r2SCAN meta-GGA predicts that Sr3Al11 (space group No. 71) has an average volume per atom of 22 A^3/atom. r2SCAN meta-GGA predicts that Y3AmS6 (space group No. 11) has an average volume per atom of 24 A^3/atom. r2SCAN meta-GGA gives CuZn5 (space group No. 8) an average volume per atom of 13 A^3/atom. r2SCAN meta-GGA predicts that Na5H7Se4O18 (space group No. 2) has an average volume per atom of 12 A^3/atom. Experimentally, Na5H7Se4O18 (P-1) has a volume of 11.94 Å³/atom (diffraction). r2SCAN meta-GGA gives LaFe2Ga3 (space group No. 63) an average volume per atom of 18 A^3/atom. r2SCAN meta-GGA gives LaMgPdCu (space group No. 160) an average volume per atom of 22 A^3/atom. r²SCAN+rVV10 predicts that Tl2HgGeCl6 (space group P-1) has an average volume per atom of 27 A^3/atom. r²SCAN+rVV10 gives C10H18CuN6S2 (space group No. 2) an average volume per atom of 9 A^3/atom.